orthorhombic PbSnHgTe$_3$ (No. 44) was studied in PET-OMat-S (machine-learned potential), where its heat of formation equals -0.23 eV atom⁻¹.

Within DFT (PBEsol), tetragonal CoPt$_4$Ni$_3$ (No. 139) is found to have a polycrystalline P-wave velocity of 4.924 km/s, a transverse wave speed c$_T$ in a polycrystalline solid of 2.576 km/s and a Θ$_D$ (elastic) of 366.1 K.

Within HSE06 hybrid DFT, ZrCoSi (Pnma) (+1.2% biaxial strain in the (010) plane) is found to have a calculated E$_g$ of 0.00 eV.

rhombohedral TiNbMo$_2$O$_6$ (No. 146) (at 10 GPa) was studied in MS0, where its total magnetic moment per atom equals 0.29 μB per atom.

rhombohedral Pd$_2$Te$_3$ (No. 166) was studied in rVV10, where its heat of formation equals -0.25 eV atom⁻¹.

Mg6MnO8 (Fm-3m) (+1% uniaxial strain along [001], other dimensions held) was studied in vdW-DF-C09, where its calculated E$_g$ equals 2.14 eV.

Within r²SCAN+D3(BJ)+SOC, trigonal FeMgSe (No. 164) is found to have a density of states within about 0.2 eV of the Fermi energy of 0.410 states/eV per atom, a largest local magnetic moment (spin contribution) of 2.746 Bohr magnetons and a maximum absolute m$_{orb}$ over all atomic sites of 0.046 Bohr magnetons.

tetragonal NbAu$_4$ (No. 87) was studied in PET-OMat-S (machine-learned potential), where its mean atomic volume equals 17.8 Å^3/atom.

orthorhombic BNH$_5$Br (No. 36) was studied in r²SCAN+D3(BJ), where its mean atomic volume equals 10.6 Å^3/atom.

triclinic PbCd$_3$Se$_2$S$_2$ (No. 1) (P1 order with 68% unlike pairs) was studied in r2SCAN meta-GGA (remark: doubtful: it includes the strain energy of another functional's geometry), where its energy measured from that of the Cm ordering with an unlike-pair fraction of 64% equals 6.364 meV atom⁻¹.

Within HSE06 hybrid DFT, rhombohedral Ag$_5$Ge (No. 155) is found to have a heat of formation of 0.07 eV atom⁻¹.

Within DFT (PBEsol), HgCN2 (R-3m) is found to have a calculated lowest direct band-gap energy E$_{dir}$ of 1.142 eV.

Within MACE-MPA-0 (machine-learned potential), hexagonal SrLi$_6$Zn$_4$ (No. 187) (on the lattice of SrMg6Zn4) is found to have a G$_H$ of 9.41 GPa, an E$_{VRH}$ of 23.24 GPa, an elastic constant C$_{11}$ of 25.95 GPa, an elastic constant C$_{12}$ of 9.41 GPa, an elastic constant C$_{13}$ of 8.78 GPa and an elastic constant C$_{33}$ of 25.81 GPa.

Within BLYP, rock-salt ScP (Fm-3m) is found to have a G$_H$ of 59.92 GPa, an E$_{VRH}$ of 146.3 GPa, an elastic constant C$_{11}$ of 185.0 GPa, an elastic constant C$_{12}$ of 38.73 GPa, an elastic constant C$_{44}$ of 52.44 GPa and an isotropic Poisson ratio (VRH) of 0.221.

Within SevenNet-0 (machine-learned potential), rhombohedral CaBi$_2$ZrO$_6$ (No. 146) is found to have an elastic constant C$_{44}$ of 26.80 GPa, an isotropic Poisson ratio (VRH) of 0.332, a polycrystalline P-wave velocity of 3.885 km/s, a transverse wave speed c$_T$ in a polycrystalline solid of 1.948 km/s and a Θ$_D$ (elastic) of 260.9 K.

Within PET-OMAD-S (machine-learned potential), rhombohedral KNaSr$_2$Cl$_6$ (No. 146) is found to have a wavenumber of the lowest-lying optical phonon at the Brillouin zone centre (negative if imaginary) of 63.19 cm-1.

orthorhombic MoAl$_2$SbO$_8$ (No. 65) was studied in r2SCAN meta-GGA (remark: not the ground state), where its total magnetic moment per atom equals 0.08 μB per atom.

Within HSE06 hybrid DFT, rhombohedral HgPb$_4$Se$_5$ (No. 166) is found to have a mean atomic volume of 28.0 Å^3/atom.

Within r2SCAN meta-GGA, trigonal CaMgCu$_2$Sb$_2$ (No. 164) is found to have a density of states within about 0.2 eV of the Fermi energy of 0.061 states/eV per atom.

Within DFT (PBEsol), monoclinic Pb$_5$HgS$_6$ (No. 12) is found to have an electron effective mass of 0.20 m0.

Within DFT (PBEsol), Cu4In3Sb (Cmmm) is found to have a mean atomic volume of 18.7 Å^3/atom.

monoclinic HfNi$_3$Si$_4$ (No. 6) (-4.5% biaxial strain in the (010) plane) was studied in r²SCAN-L, where its density of states within about 0.2 eV of the Fermi energy equals 0.470 states/eV per atom, its energy difference ΔE with respect to the unstrained lattice equals 47.04 meV atom⁻¹ and its average in-plane stress (tensile positive) equals -11.82 GPa.

Within DFT (PBEsol), trigonal CsHgSbCl$_6$ (No. 149) is found to have an elastic constant C$_{33}$ of 12.92 GPa, an elastic constant C$_{44}$ of 5.18 GPa, an isotropic Poisson ratio (VRH) of 0.389, a polycrystalline P-wave velocity of 2.265 km/s, a transverse wave speed c$_T$ in a polycrystalline solid of 0.966 km/s and a Θ$_D$ (elastic) of 99.40 K.

Within DFT (PBEsol), tetragonal ZrO$_2$ (No. 137) (+1.5% shear strain between [001] and [110]) (remark: doubtful) is found to have a reciprocal of the direction-averaged inverse hole effective mass of 1.550 m0.

Within PET-OMAD-S (machine-learned potential), orthorhombic Zn$_5$Sc$_3$ (No. 65) is found to have a wavenumber of the lowest-lying optical phonon at the Brillouin zone centre (negative if imaginary) of 35.54 cm-1.

tetragonal TiRu$_5$Al$_4$ (No. 123) was studied in PET-OMat-S (machine-learned potential) (remark: without LO-TO splitting), where its highest-frequency Γ mode without LO–TO splitting equals 328 cm-1.

Within HSE06 hybrid DFT, CsSiN (P4/nmm) (remark: doubtful) is found to have a reciprocal of the direction-averaged inverse hole effective mass of 2.427 m0.

HfVO4 (P-421m) (on the lattice of HfNbO4) was studied in LDA+U, where its density of states within about 0.4 eV of the Fermi energy equals 0.381 states/eV per atom, its spin polarization P close to the Fermi level equals 100 % and its largest local magnetic moment (spin contribution) equals 1.163 Bohr magnetons.

Within MACE-MPA-0 (machine-learned potential), rhombohedral Mg$_3$Y$_2$O$_6$ (No. 160) is found to have an elastic constant C$_{44}$ of 49.25 GPa, an isotropic Poisson ratio (VRH) of 0.304, a polycrystalline P-wave velocity of 6.598 km/s, a transverse wave speed c$_T$ in a polycrystalline solid of 3.503 km/s and a Θ$_D$ (elastic) of 481.8 K.

As measured, unstrained Nb3Sn (Pm-3n) has a volume of 18.49 Å³/atom (diffraction). A15 Nb3Sn (Pm-3n) (+2.4% uniaxial strain along [001]) was studied in r2SCAN meta-GGA, where its mean atomic volume equals 18.8 Å^3/atom.

cubic PbO$_2$ (No. 225) was studied in HSE06 hybrid DFT, where its density of states within about 0.2 eV of the Fermi energy equals 0.155 states/eV per atom and its Fermi velocity averaged over the Fermi surface equals 2.184 10⁵ m/s.

Within r²SCAN+SOC, MnCu3Zn4 (P4/mmm) is found to have a total magnetic moment per atom of 0.40 μB per atom.